Calculations on LaCu2Ga (R-3m, #166) with HSE06 (remark: without LO-TO splitting) yield a highest zone-center phonon of 198 cm⁻¹.

Calculations on Ag2HgSnSSe3 (Cm, #8) with PET-OMAD-S (machine-learned potential) (remark: without LO-TO splitting) yield a highest zone-center phonon of 305 cm⁻¹.

With PET-OMat-S (machine-learned potential), we obtain for La3YBi4 (Cmmm, #65) (remark: without LO-TO splitting) a highest zone-center phonon of 138 cm⁻¹.

With PET-OMAD-S (machine-learned potential), we obtain for CaMgPd2Ge2 (P-3m1, #164) (remark: without LO-TO splitting) a highest zone-center phonon of 271 cm⁻¹.

With PBEsol, we obtain for Ag2CdGeSe3Te (Cm, #8) (remark: without LO-TO splitting) a highest zone-center phonon of 254 cm⁻¹.

Calculations on HfNbZnIn (P4mm) with r2SCAN (remark: without LO-TO splitting) yield a highest zone-center phonon of 222 cm⁻¹.

Calculations on AuCu2SbS4 (I-42m, #121) with PBEsol (remark: without LO-TO splitting) yield a highest zone-center phonon of 305 cm⁻¹.

With PBEsol, we obtain for InB4NAs4 (R3m, #160) ((10-10) biaxial strain, ε = +1.2%) (remark: without LO-TO splitting) a highest zone-center phonon of 911 cm⁻¹.

Calculations on MgZnSe2 (I-42d) with PET-OMAD-S (machine-learned potential) (remark: without LO-TO splitting) yield a highest zone-center phonon of 286 cm⁻¹.

Calculations on Sr2TlTaO6 (Fm-3m, #225) with PET-MAD-S 1.6 (machine-learned potential) (remark: without LO-TO splitting) yield a highest zone-center phonon of 869 cm⁻¹.

With PBEsol, we obtain for Al3B2Sb5 (R3m, #160) (remark: without LO-TO splitting) a highest zone-center phonon of 538 cm⁻¹.

With HSE06, we obtain for Mg5HgS2Se2Te2 (P1) (remark: without LO-TO splitting) a highest zone-center phonon of 339 cm⁻¹.

With GFN1-xTB (tight binding), we obtain for Si2Ge3C (Imm2, #44) ((001) biaxial strain, ε = +0.5%) (remark: without LO-TO splitting) a highest zone-center phonon of 493 cm⁻¹.

With PET-MAD-S 1.6+D3(BJ) (machine-learned potential), we obtain for BaLaO2Cl (P4mm, #99) (remark: without LO-TO splitting) a highest zone-center phonon of 391 cm⁻¹.

Calculations on SnTi2S2Se4 (C2, #5) with r2SCAN+D3(BJ) (remark: without LO-TO splitting) yield a highest zone-center phonon of 338 cm⁻¹.

Calculations on anhydrite (calcium sulphate) (-0.8% axial strain in the [100] direction) with r2SCAN (remark: without LO-TO splitting) yield a highest zone-center phonon of 1155 cm⁻¹. Measurements on unstrained CaSO4 (Cmcm) find a highest zone-centre phonon of 1160 cm⁻¹ (Raman).